Crystal; Symmetry; System; measured; Functional; Remark; Result
NaLaZr2O6; C2/c; -; -; N12; -; CBM effective mass 0.83 m0
C4H6N6O3; C2/c; external pressure of 4 GPa; C4H6N6O3 (C2/c): a = 12.844, b = 8.919, c = 6.988 Å (100 K, X-ray diffraction, on the paper's own axes); HSE06+D3; -; "a 12.24 angstrom; lattice constant b 8.845 angstrom; lattice parameter c 6.412 angstrom; theoretical density 2.009 g/cc; mean nearest-neighbour distance 1.144 angstrom; shortest C nearest-neighbour distance 1.288 angstrom"
TaNb5P6; Amm2; -; -; optB88-vdW; -; DOS within ~0.4 eV of EF 0.364 states/eV per atom
In2GaAlN4; Amm2; +1% [100] uniaxial strain; -; HSE06 hybrid DFT; -; "a 3.347 angstrom; lattice constant b 6.634 angstrom; lattice parameter c 9.420 angstrom; theoretical density 6.072 g/cc; mean nearest-neighbour distance 1.985 angstrom; shortest Ga nearest-neighbour distance 1.967 angstrom"
TlTiSe2; C2/c; -; -; DFT (PBEsol); -; magnetic moment per atom 0.25 Bohr magnetons per atom
C6N4; Pm-3m; -; -; rVV10; -; bulk modulus B0 364 GPa
Zr8Ir5RhMn2; Cm; -; -; DFT (PBEsol); -; atomic volume 17.7 Å³ per atom
Ta6AgAu; Pm-3; -; -; PET-MAD-S 1.6 (machine-learned potential); -; ΔEf 0.10 eV per atom
TaNbNi4; P-3m1; -; -; HSE06 hybrid DFT; -; ΔEf -0.05 eV per atom
PtCuAl3; Imm2; -; -; rSCAN; -; DOS within ~0.2 eV of EF 0.232 states/eV per atom
AgNiI4; C2; -; -; optB88-vdW; -; magnetic moment per atom 0.00 Bohr magnetons per atom
Ti4PtSe10; P-3m1; -; -; rev-vdW-DF2; -; DOS within ~0.4 eV of EF 0.391 states/eV per atom
CoTi2S4; C2/m; external pressure of 6 GPa; -; WC; -; calculated bandgap 0.00 eV
CdSnAs2; Ama2; -; CdSnAs2 (I-42d): formation enthalpy = -60.7 kJ/mol; r2SCAN meta-GGA; -; ΔEf -0.17 eV per atom
NbCoNi; Cmcm; -; -; HISS; without LO-TO splitting; top zone-centre optical mode 328 cm-1
SiP2O6F2; P-3; -; -; r2SCAN+D3(BJ); -; ΔEf -2.70 eV per atom
AlSe; P6_3mc; at the lattice parameters of GaSe; -; rVV10; -; bulk modulus B0 34 GPa
FeIr4In3; P4/mmm; +1.2% (001) biaxial strain; -; DFT (PBEsol); -; "a 4.269 angstrom; lattice parameter c 6.956 angstrom; theoretical density 15.31 g/cc; mean nearest-neighbour distance 2.726 angstrom; shortest Ir nearest-neighbour distance 2.697 angstrom; longest Ir–X distance (X = first-shell neighbor) 3.019 angstrom"
HfZr3Pb2As2; P-6m2; -; -; rev-vdW-DF2; doubtful: it includes the strain energy of another functional's geometry; configurational energy (P3m1 ordering taken as zero) -0.073 meV atom⁻¹
Sn2Si4C3Ge3; Pmm2; -; -; TPSS; -; DOS within ~0.4 eV of EF 0.055 states/eV per atom
SbCl5; P2_1/c; external pressure of 2 GPa; -; r2SCAN+D4; -; hole effective mass mh* harmonically averaged over directions 2.040 m0
KAsSe3; Immm; -; -; B3LYP; -; calculated bandgap 1.43 eV
Hf2ZrN2; R3m; -; -; LAK; -; "reflectance R at λ = 589 nm 47.69 %; real refractive index (589 nm) 2.674; Im(ñ) at 589 nm 2.636; real refractive index (193 nm) 2.445; Im(ñ) at 193 nm 1.570"
Co3PdPtNi3; Fmmm; -; -; DFT (PBEsol); -; ΔEf 0.00 eV per atom
Bi-IV; Cmce; -0.75% biaxial strain in the (010) plane; unstrained Bi (R-3m): volume = 35.39 Å³/atom (diffraction); DFT (PBEsol); -; atomic volume 30.6 Å³ per atom
Ta4TiVFe2; P4/mmm; -; -; DFT (PBEsol); -; ΔEf -0.12 eV per atom
SrCuS2; P4/mmm; -; -; r2SCAN meta-GGA; -; atomic volume 21.9 Å³ per atom
HfGeO4; Pc; at the lattice parameters of HfZrO4; -; DFT (PBEsol); -; hole effective mass mh* harmonically averaged over directions 1.340 m0
Hf3Zr3CoBi2; P-62m; -; -; AM05; -; ΔEf -0.41 eV per atom
FeNi7B4; Cmm2; strained +3% in shear between [001] and [010]; -; HSE12; -; magnetic moment per atom 0.41 Bohr magnetons per atom
Hf2AlN; R-3m; -; -; MACE-MPA-0 (machine-learned potential); -; softest optical mode frequency at q = 0 (negative if unstable) 93.81 cm-1
Zn4Cd6SeSTe8; P1; -1% biaxial strain in the (001) plane; -; HSE06 hybrid DFT; -; calculated bandgap 1.64 eV